| crystal | symmetry | case | theory | result | experimental value |
|---|---|---|---|---|---|
| Ba₄Mg₈SnBiAs₆ | I-42m | - | r²SCAN | formation enthalpy -0.7 eV atom⁻¹ | - |
| tetragonal perovskite SrHfO₃ | - | ε_[110] = +0.75%, uniaxial | HSE | computed min. direct gap 5.662 eV; strain energy 0.588 meV atom⁻¹; axial stress under uniaxial loading (tensile positive) 2.085 GPa | SrHfO3 (Pnma): band gap = 6.1 eV (film, spectroscopic ellipsometry) |